{"compound": "tetragonal Sc2Pd2Pb", "space_group": "P4/mbm, No. 127", "method": "r2SCAN", "modulus of elasticity in shear [GPa]": 34, "elastic modulus [GPa]": 91}
{"compound": "tetragonal ZrNi2Si2", "space_group": "I4/mmm, No. 139", "method": "r2SCAN", "modulus of elasticity in shear [GPa]": 89.6, "elastic modulus [GPa]": 231}
{"compound": "tetragonal BeB2Se4", "space_group": "I-4, No. 82", "method": "r2SCAN", "modulus of elasticity in shear [GPa]": 62, "elastic modulus [GPa]": 147}
{"compound": "orthorhombic HfB", "space_group": "Pbam, No. 55", "method": "PBE", "modulus of elasticity in shear [GPa]": 129, "elastic modulus [GPa]": 313}
{"compound": "monoclinic Zr5C4O", "space_group": "C2/m, No. 12", "method": "r2SCAN", "modulus of elasticity in shear [GPa]": 167, "elastic modulus [GPa]": 401}
{"compound": "orthorhombic YRhTe", "space_group": "Pnma, No. 62", "method": "r2SCAN", "modulus of elasticity in shear [GPa]": 36, "elastic modulus [GPa]": 97}
{"compound": "trigonal RbK2SmV2O8", "space_group": "P-3m1, No. 164", "method": "r2SCAN+rVV10", "modulus of elasticity in shear [GPa]": 27, "elastic modulus [GPa]": 70}
{"compound": "tetragonal CmB2C2", "space_group": "P4/mbm, No. 127", "method": "r2SCAN", "modulus of elasticity in shear [GPa]": 125.5, "elastic modulus [GPa]": 304}
{"compound": "orthorhombic Au2In", "space_group": "Pnma, No. 62", "method": "r2SCAN", "modulus of elasticity in shear [GPa]": 20, "elastic modulus [GPa]": 55}
{"compound": "KLaTe2", "space_group": "R-3m", "method": "r2SCAN+rVV10", "modulus of elasticity in shear [GPa]": 17, "elastic modulus [GPa]": 43}
{"compound": "TlAsS2", "space_group": "P1", "system": "no spin", "method": "r2SCAN+rVV10", "modulus of elasticity in shear [GPa]": 9, "elastic modulus [GPa]": 24}
{"compound": "cubic Ba2PbPtO6", "space_group": "Fm-3m, No. 225", "method": "PBE", "modulus of elasticity in shear [GPa]": 51.9, "elastic modulus [GPa]": 130}
{"compound": "cubic HfRh3B", "space_group": "Pm-3m, No. 221", "method": "r2SCAN", "modulus of elasticity in shear [GPa]": 111.2, "elastic modulus [GPa]": 289}
{"compound": "Cs3TlV2O6F2", "space_group": "P-3m1", "method": "r2SCAN+rVV10", "modulus of elasticity in shear [GPa]": 10, "elastic modulus [GPa]": 28}
{"compound": "cubic perovskite LiBaF3", "method": "r2SCAN", "modulus of elasticity in shear [GPa]": 49, "elastic modulus [GPa]": 123, "lab value": "shear modulus = 45.9 GPa (Voigt average of measured elastic constants)"}
{"compound": "LiTiS2", "space_group": "Fd-3m", "method": "PBE", "modulus of elasticity in shear [GPa]": 46, "elastic modulus [GPa]": 110}
{"compound": "KBe4As3", "space_group": "P4/mmm", "method": "r2SCAN+rVV10", "modulus of elasticity in shear [GPa]": 35, "elastic modulus [GPa]": 86}
{"compound": "orthorhombic CrSiB", "space_group": "Cmcm, No. 63", "method": "PBE", "modulus of elasticity in shear [GPa]": 154, "elastic modulus [GPa]": 380}
{"compound": "tetragonal GdRu2Si2", "space_group": "I4/mmm, No. 139", "method": "r2SCAN+rVV10", "modulus of elasticity in shear [GPa]": 88.3, "elastic modulus [GPa]": 224}
{"compound": "rhombohedral NaOCN", "space_group": "R3m, No. 160", "method": "PBE", "modulus of elasticity in shear [GPa]": 7.8, "elastic modulus [GPa]": 21}
{"compound": "hexagonal MgNiPt2B", "space_group": "P-62m, No. 189", "method": "r2SCAN", "modulus of elasticity in shear [GPa]": 37, "elastic modulus [GPa]": 103}
{"compound": "TiCrGe", "space_group": "P-62m", "system": "no spin", "method": "r2SCAN", "modulus of elasticity in shear [GPa]": 58.5, "elastic modulus [GPa]": 158}
{"compound": "α-Nd", "method": "r2SCAN", "modulus of elasticity in shear [GPa]": 18, "elastic modulus [GPa]": 45, "lab value": "shear modulus = 16.6 GPa (dhcp), Young's modulus = 38 GPa (dhcp)"}
{"compound": "rhombohedral KLi2WO3F3", "space_group": "R3, No. 146", "method": "r2SCAN+rVV10", "modulus of elasticity in shear [GPa]": 26, "elastic modulus [GPa]": 67}